First-principles data

We ran r²SCAN on MnCu4Sn in F-43m and found that its crystal density is 8.56 g/cm^3, its ΔE vs. competing phases is 5 meV atom⁻¹, its cohesion energy is 3.72 eV per atom and its DOS at EF is 0.15 per eV per atom.
When IrTi₃O in Cmcm, no. 63 is calculated with a learned potential, at 300 K with vibrations, on a structure that the potential relaxed and DFT didn't, the mean atomic volume at room temperature from a machine-learned force field with lattice vibrations is 13.47 A^3/atom.
We ran r²SCAN on BiTh in Pm3̄m, no. 221 (remark: the magnetic order is undecided) and found that its largest atom-resolved magnetic moment is 0.40 Bohr magnetons, its saturation magnetization is 0.15 T, its magnitude of the spin polarization at the Fermi level is 3 % and its energy of the lowest non-ferromagnetic order relative to the ferromagnetic state is 2.4 meV per magnetic atom.
When BaPdS2 in Cmcm is calculated with r²SCAN, the modulus of volume elasticity is 45 GPa, the G-modulus is 19 GPa and the Young's modulus is 50.2 GPa.
When GaAg₃ in P6̄m2, no. 187 is calculated with r²SCAN, the V/N is 17.0 A^3/atom.
When YZr4N4 in I4/m is calculated with r²SCAN, the bulk modulus is 199 GPa.
We ran derived from r2SCAN and from AFQMC on cohesion (with the RPA's size correction) on tetragonal CaTiO3 in I4/mcm and found that its AFQMC cohesive energy density is 0.5681 eV/Å³.
We ran AFQMC on cohesion (against r2SCAN) on chalcopyrite BeGeP₂ and found that its ΔE_coh (AFQMC − DFT) is 0.05 eV per atom.
When Zr₂ON₂ in C2/m, no. 12 is calculated with r²SCAN, the bulk modulus is 221 GPa.
We ran r²SCAN on NaCl-type mercury polonide and found that its V/N is 30.6 A^3/atom. Experimentally, it has a volume of 30.52 Å³/atom (diffraction).
We ran HSE on ScNaS₂ in R3̄m, no. 166 and found that its calculated direct band gap is 3.68 eV.
We ran r²SCAN on the (100) surface plane of Cr₃TlS₅ in C2/m, no. 12 and found that its surface energy is 0.54 J m⁻².